{"compound": "MnBN2", "space_group": "P-6m2", "method": "PBE", "remark": "doubtful: it includes the strain energy of another functional's geometry", "formation energy per atom [eV per atom]": 0.06}
{"compound": "Ba₂MnNbO₆", "space_group": "#139", "method": "PBE+U", "formation energy per atom [eV per atom]": -3.00}
{"compound": "Zn₄ReGa", "space_group": "#216", "method": "PBE", "formation energy per atom [eV per atom]": 0.25}
{"compound": "WMoSe₂Te₂", "space_group": "#6", "method": "PBE", "remark": "doubtful: it includes the strain energy of another functional's geometry", "formation energy per atom [eV per atom]": -0.27}
{"compound": "TaNbMo₂O₁₁", "space_group": "#160", "method": "PBE", "remark": "doubtful: it includes the strain energy of another functional's geometry", "formation energy per atom [eV per atom]": -2.31}
{"compound": "yttrium tantalate", "space_group": "#115", "method": "SevenNet-0 (machine-learned potential)", "formation energy per atom [eV per atom]": -3.06, "lab value": "YTaO4 (M' monoclinic, P2/c): formation enthalpy -2067 kJ/mol (powder, 298 K, oxide melt solution calorimetry with literature oxide enthalpies)"}
{"compound": "tetragonal tungsten(VI) oxide", "space_group": "#130", "method": "r²SCAN+rVV10", "formation energy per atom [eV per atom]": -2.28, "lab value": "WO3 (P21/c): formation enthalpy -842.9 kJ/mol"}
{"compound": "Si6GeSn5", "space_group": "Cm", "method": "LDA", "formation energy per atom [eV per atom]": 0.21}
{"compound": "RbInSiO4", "space_group": "P63", "method": "PBE", "formation energy per atom [eV per atom]": -2.16}
{"compound": "AlB₃N₃As", "space_group": "#156", "method": "LDA", "formation energy per atom [eV per atom]": -0.99}
{"compound": "Sr₂ZrTiO₆", "space_group": "#99", "method": "SCAN", "formation energy per atom [eV per atom]": -3.57}
{"compound": "K2NiF4-type K₂MgF₄", "method": "LDA", "remark": "doubtful: it includes the strain energy of another functional's geometry", "formation energy per atom [eV per atom]": -3.36}
{"compound": "ordered Zr₀.₂₅Ti₀.₇₅Si", "space_group": "#25", "method": "LDA", "remark": "doubtful: it relaxed to a cell whose proportions differ from the given one's by over 8%", "formation energy per atom [eV per atom]": -0.62}
{"compound": "ZnSnO2", "space_group": "P21/m", "method": "r²SCAN+D3(BJ)", "formation energy per atom [eV per atom]": -1.38}
{"compound": "NaBiS2", "space_group": "R-3m", "method": "PBE+D3(BJ)", "formation energy per atom [eV per atom]": -0.89}
{"compound": "PbCdSe₂", "space_group": "#31", "method": "rSCAN", "remark": "doubtful: it includes the strain energy of another functional's geometry", "formation energy per atom [eV per atom]": -0.63}